DFT results

AsCoMnZn [I4₁/amd, no. 141]; DFT (r2SCAN); max. atomic moment: 3.93 Bohr magnetons; volume magnetization μ0M: 0.00 T; magnitude of the spin polarization at the Fermi level: 0.0 %; energy of the lowest non-ferromagnetic order relative to the ferromagnetic state: -26.5 meV per magnetic atom
FeLiNiO₈V₂ [P-1, no. 2], element: Li; r2SCAN+U; hull distance of the fully Li-depleted structure: 73 meV/atom
Ga₃Pd₂U [P6/mmm, no. 191]; DFT (r2SCAN) (remark: the magnetic order is undecided); magnetic moment: 0.00 Bohr magnetons per atom
BaCo2O4 [Ama2]; r2SCAN+U; magnetic moment: 0.00 Bohr magnetons per atom
Cs3Mo2Br9 [R3m]; DFT (r2SCAN); density ρ: 4.49 g/cm³; signed distance to the hull of all other phases (positive above): 9 meV/atom; cohesion energy: 3.20 eV atom⁻¹
Na₂O₂Pd [C2/m, no. 12], NM calculation; r2SCAN+rVV10; density ρ: 4.71 g/cm³; cohesion energy: 3.71 eV atom⁻¹ [observed: Na2O2Pd (orthorhombic): density = 4.6 g/cm³ (X-ray density, X-ray diffraction)]
BiCsF₆ [R-3, no. 148]; hybrid DFT (HSE06); calculated energy gap: 5.39 eV
B₂LuRh₂ [Fddd, no. 70]; DFT (PBE); calculated energy gap: 0.00 eV
MgNa₂Sn [P6₃/mmc, no. 194]; DFT (r2SCAN); average volume per atom: 27.6 Å³/atom [observed: volume = 27.85 Å³/atom (293 K, diffraction)]
Cs₂NiP₂ [Cmcm, no. 63]; DFT (r2SCAN); bulk modulus: 21 GPa
CsCu₂F₆ [I4₁/amd, no. 141]; DFT (r2SCAN); density ρ: 4.67 g/cm³; cohesion energy: 3.67 eV atom⁻¹; DOS at the Fermi level: 0.134 per eV per atom
CuPb₃Sm₅ [P6₃/mcm, no. 193]; DFT (r2SCAN); E_f: -0.65 eV atom⁻¹
NdSb₃Sn [C2/m, no. 12]; r2SCAN+rVV10; average volume per atom: 28.9 Å³/atom
C₂TaU₂ [C2/m, no. 12], NM calculation; DFT (r2SCAN); density ρ: 15.89 g/cm³; cohesion energy: 7.26 eV atom⁻¹; DOS at the Fermi level: 1.068 per eV per atom
CoK₂O₃ [Cmcm, no. 63]; r2SCAN+rVV10; density ρ: 2.92 g/cm³; signed distance to the hull of all other phases (positive above): 38 meV/atom; cohesion energy: 4.06 eV atom⁻¹
zinc-blende FeN [F-43m]; DFT (PBEsol); E_f: -0.28 eV atom⁻¹